Computed values

formula; space group; system; experiment; functional; remark; computed band gap [eV]
Mg₂CaSb₂; P3̄m1, trigonal; -; -; PBEsol+D3; -; 0.71
Ga₂PdLi; Fm3̄m, cubic; with the lattice vectors of LiPdAl₂; -; DFT (LDA); -; 0.00
layered RhLiO₂; R3̄m, rhombohedral; -; -; mBJ; -; 2.87
Al₂NP; R3m, rhombohedral; (0001) biaxial strain, ε = -0.8%; -; vdW-DF-C09; -; 0.00
AlCl₃ (aluminum chloride); R3̄c, rhombohedral; -; -; HSE06@PBE; -; 4.79
w-boron nitride; P6₃mc, hexagonal; at 3 GPa; BN (phase not stated) at ambient pressure: band gap 6.4 eV (300 K, indirect); DFT (LDA); -; 4.93
zinc-blende SiGe; F-43m; -2.4% biaxial strain in the (001) plane; Si0.5Ge0.5 (alloy, amorphous): optical gap 1.45 eV (film, hydrogenated a-Si,Ge:H, about 50 at.% Ge, glow discharge, Tauc plot); GW (G₀W₀@PBE); -; 0.76
ZnSr₂N₂; I4/mmm, tetragonal; (001) biaxial strain, ε = +1.5%; -; HSE06@PBE; -; 1.76
wurtzite aluminum nitride; P6₃mc, hexagonal; +1.5% [11̄00] uniaxial strain; unstrained AlN (wurtzite, P63mc): band gap 6.2 eV (300 K, direct); HSE06@PBE; -; 5.42
Al₃Ag; P6₃/mmc, hexagonal; -; -; MS2; -; 0.00
cubic boron arsenide; -; -; band gap 1.8 eV (approximate value); DFT-PBEsol; -; 1.08
2H-SnS2; P-3m1; -; band gap 2.31 eV; GW (G₀W₀@PBE); -; 1.98
α-boron; R3̄m, rhombohedral; (101̄0) biaxial strain, ε = -1.6%; unstrained B (β-rhombohedral, R-3m): band gap 1.56 eV; HSE06@PBE; -; 1.84
AlIn₂Sb₃; I4̄m2, tetragonal; -; -; HSE06@PBE; -; 0.87
zinc-blende mercury telluride; -; -; band gap 0.0 eV (300 K); hybrid DFT (HSE06); -; 0.00
ordered In₀.₅Ga₀.₅N; P3m1, trigonal; -; In0.5Ga0.5N (alloy, wurtzite, P63mc): band gap 1.75 eV (film, 295 K, optical absorption); DFT-PBE; -; 0.23
ordered Sn₀.₂₅Si₀.₇₅; P4̄m2, tetragonal; -; -; DFT-PBEsol; doubtful: the gap is so narrow that the bands may be crossed or inverted; 0.10
wurtzite indium nitride; -; -; band gap 0.7 eV (photoluminescence); HSE06+D3(BJ); -; 0.76
LaP (lanthanum phosphide); P6₃/mmc, hexagonal; -; -; DFT-PBEsol; -; 0.00
α-germanium telluride; R3m, rhombohedral; at 3 GPa; GeTe (R3m) at ambient pressure: optical gap 0.8 eV (crystalline, approximate absorption edge, probably Burstein-shifted above the true gap); B3PW91; -; 1.02
zinc-blende aluminum arsenide; F4̄3m, cubic; +3% [110] uniaxial strain, lateral dimensions fixed; unstrained AlAs (F-43m): band gap 2.17 eV (300 K, indirect); HSE06@PBE; -; 1.95
t-zirconia; -; +3% biaxial (001) strain at constant perpendicular cell length; unstrained ZrO2 (tetragonal, P42/nmc): band gap 5.8 eV; rVV10; -; 3.49
c-silicon; -; at 1.5 GPa; Si (crystalline, Fd-3m) at ambient pressure: band gap 1.1 eV; hybrid DFT (HSE06); -; 1.15
MgO (magnesium oxide); Fm3̄m, cubic; +4.5% shear deformation between [001] and [110]; unstrained MgO (rock salt, Fm-3m): band gap 7.83 eV; GW (G₀W₀@PBE); -; 6.95